First-principles data

[PBE+D3(BJ)] hexagonal K6AuCuO2 in P-6m2, no. 187: theoretical smallest direct gap = 0.935 eV
[HSE06@PBE] trigonal KLiS2 in P3m1, no. 156: theoretical smallest direct gap = 2.200 eV
[DFT-PBEsol] Al2InGaO6 in R3: theoretical smallest direct gap = 3.313 eV
[DFT-HSE06] TiBr2, sheet, -1.2% uniaxial strain along a shortest lattice vector: theoretical smallest direct gap = 0.952 eV
[PBE0] GaSb: theoretical smallest direct gap = 1.380 eV [experiment: band gap = 0.72 eV (cubic, 300 K)]
[DFT-PBEsol] CaB2SnO6 in R-3: theoretical smallest direct gap = 4.180 eV
[DFT-r2SCAN] zinc-blende AlAs in F-43m, +1.6% biaxial strain in the (110) plane: theoretical smallest direct gap = 2.291 eV [experiment: unstrained AlAs (zinc blende, F-43m): smallest direct gap = 2.9 eV (photoresponse of surface barrier contact)]
[HSE06@PBE] ZrSnO4 in Pmn21: theoretical smallest direct gap = 3.726 eV